Q: What does DFT (r2SCAN) give for Ag6Pd7 (space group R-3m)?
A: The V/N is 16.7 Å³/atom.

Task: estimate the DFT (r2SCAN) result for Ca4SeS3 (space group Pm-3m).
Answer: V/N 23.9 Å³/atom

Measurements on CoO2 (Cm) find a volume of 10.12 Å³/atom (diffraction).
Task: estimate the DFT (r2SCAN) result for cobalt(IV) oxide (space group I4/m).
Answer: V/N 10.3 Å³/atom

Task: estimate the r²SCAN+rVV10 result for InPtLa (space group P-62m).
Answer: V/N 23.6 Å³/atom

Task: estimate the DFT (r2SCAN) result for WRu3 (space group P-6m2).
Answer: V/N 14.1 Å³/atom

Q: What does DFT (r2SCAN) give for BaPbTi2O6 (space group I4mm)?
A: The V/N is 13.0 Å³/atom.

Q: What does DFT (r2SCAN) give for RuCePN (space group P4/nmm)?
A: The V/N is 16.4 Å³/atom.

Task: estimate the r²SCAN+rVV10 result for TaV3Se8 (space group P-6m2).
Answer: V/N 21.0 Å³/atom

Q: What does DFT (r2SCAN) give for Co3Ta3C (space group Fd-3m)?
A: The V/N is 12.9 Å³/atom.

Task: estimate the r²SCAN+U result for Ni9ZnO10 (space group P-1).
Answer: V/N 9.2 Å³/atom

Q: What does DFT (r2SCAN) give for CaV3O5 (space group Cmcm)?
A: The V/N is 10.4 Å³/atom.

Task: estimate the DFT (r2SCAN) result for orthorhombic perovskite TmLaO3.
Answer: V/N 14.7 Å³/atom

Experiment gives ZnO (P63mc) a volume of 11.90 Å³/atom (298 K, diffraction).
Task: estimate the r²SCANh result for zinc(II) oxide.
Answer: V/N 11.7 Å³/atom

Task: estimate the DFT (r2SCAN) result for Sn3Cu3Zr3H2 (space group P-62m).
Answer: V/N 15.5 Å³/atom

Task: estimate the DFT (r2SCAN) result for CrInBa3O6 (space group R-3c).
Answer: V/N 15.6 Å³/atom

Q: What does DFT (r2SCAN) give for AuCd4Ag7Si4S16 (space group I-4)?
A: The V/N is 22.2 Å³/atom.

Q: What does DFT (PBEsol) give for Ti2Sc2N3 (space group C2/m)?
A: The V/N is 11.6 Å³/atom.

Task: estimate the DFT (r2SCAN) result for AgSm3N (space group Pm-3m).
Answer: V/N 23.6 Å³/atom

Q: What does DFT (r2SCAN) give for BaNdCuTe3 (space group Cmcm)?
A: The V/N is 32.9 Å³/atom.

Q: What does DFT (r2SCAN) give for strontium chromium rhenium oxide (space group Fm-3m)?
A: The V/N is 11.9 Å³/atom.

As measured, MgMoN2 (P63/mmc) has a volume of 9.68 Å³/atom (298 K, diffraction).
Task: estimate the r²SCAN+rVV10 result for MgMoN2 (space group P63/mmc).
Answer: V/N 9.9 Å³/atom

Task: estimate the DFT (r2SCAN) result for BiPtPd2 (space group Pmma).
Answer: V/N 17.5 Å³/atom

Q: What does r²SCAN+U+rVV10 give for BiNiO4 (space group I41md)?
A: The V/N is 11.6 Å³/atom.

Task: estimate the rev-vdW-DF2 result for Nb2ZrTe6 (space group C2/m).
Answer: V/N 27.1 Å³/atom

Task: estimate the DFT (r2SCAN) result for TiAs4O12 (space group Pbcn).
Answer: V/N 15.9 Å³/atom

Task: estimate the DFT (r2SCAN) result for In3Ti13 (space group P-6m2).
Answer: V/N 18.0 Å³/atom

Task: estimate the r²SCANh result for SnZn24Mg11O36 (space group Fmm2).
Answer: V/N 11.9 Å³/atom

Task: estimate the r²SCAN0 result for SnPt7Ca8F48 (space group R-3).
Answer: V/N 15.1 Å³/atom

Q: What does DFT (r2SCAN) give for RuSi15B8P8 (space group C2)?
A: The V/N is 15.2 Å³/atom.

Task: estimate the DFT (r2SCAN) result for Cu6La2Sr (space group P6/mmm).
Answer: V/N 21.2 Å³/atom

Q: What does DFT (r2SCAN) give for Bi2Sr2O2S3 (space group C2/m)?
A: The V/N is 22.9 Å³/atom.

Q: What does r²SCAN+rVV10 give for SnTl2Li2Te4 (space group Fmm2)?
A: The V/N is 30.1 Å³/atom.